Simulation summary

compound & symmetry & case & measured & functional & remark & result \\
\hline
gadolinium nickelate (GdNiO3) & #62 & (100) facet, film thickness 10.9 Å & - & MACE-MPA-0 (machine-learned potential) & - & surface energy per unit area 1.40 J/m² \\
HfPdZn4 & #191 & neutral B_i defect, 36-atom cell, chemical potentials of the pure elements & - & PET-OMat-S (machine-learned potential) & - & formation enthalpy 1.20 eV \\
Ba2CuO3 & #71 & Hf_Cu defect, site fraction 1/5 & - & r2SCAN+rVV10+SOC & - & density of states within about 0.4 eV of the Fermi energy 0.111 states/eV per atom \\
Y3NiSn5 & #189 & (10-10) facet, film thickness 13.3 Å & - & r2SCAN+rVV10 & - & density of states within about 0.2 eV of the Fermi energy 0.482 states/eV per atom \\
Sc4RhPd2Ga & #166 & (10-10) facet, film thickness 6.7 Å & - & DFT-PBEsol & - & workfunction 3.50 eV \\
YGe3 & #63 & (110) facet, film thickness 11.8 Å & - & HISS & - & workfunction 3.14 eV \\
PuSi & Pnma & (001) surface, 11.2 Å film & - & DFT-PBEsol & - & mean nearest-neighbor separation 2.658 angstrom; extent of the slab's atomic coordinates along the surface normal 9.615 angstrom; shortest interatomic distance 2.393 angstrom \\
RhSbSe4 & #12 & isolated sheet, number of layers: 3 & - & HSE06+D3 & - & cleaving energy 0.28 J/m² \\
LaRhPdGa2 & I-4m2 & Ge substituting for Ga, 1 in 10 & - & BEEF-vdW & - & density of states within about 0.4 eV of the Fermi energy 0.665 states/eV per atom \\
2H-VSe2 & P63/mmc & sheet, 3 layers & VSe2 (P-3m1): work function = 5 eV (film, 1 layer, 300 K, synchrotron photoemission) & rVV10 & - & workfunction 5.47 eV \\
MgY3Pd2CuAl2 & Amm2 & (010) surface, 12.3 Å film & - & DFT-r2SCAN & - & surface energy per unit area 1.48 J/m² \\
Ag2Cu2In & #166 & - & - & DFT-r2SCAN & - & volume 16.5 Å3/atom \\
MgPt6Bi & #123 & Ag_Pt defect (next to 4 Mg and 8 Pt), site fraction 1/24 & - & DFT-HSE06 & - & density of states within about 0.4 eV of the Fermi energy 0.339 states/eV per atom \\
Hf3Ti3TeS5Se6 & #157 & intermediate pair & - & r2SCAN+D3(BJ) & doubtful: the reference from which the result counts may be unsound & energy of the pair relative to the two isolated defects -0.491 eV \\
GaVO4 & Cmcm & (110) surface, 13.8 Å film & - & DFT-HSE06 & - & EA 3.28 eV \\
CaAgGe2 & - & (010) thin film, about 8 Å thick, orientation given in the ordered crystal's axes, with gold in place of the outermost silver & - & DFT-PBEsol & - & workfunction 4.07 eV \\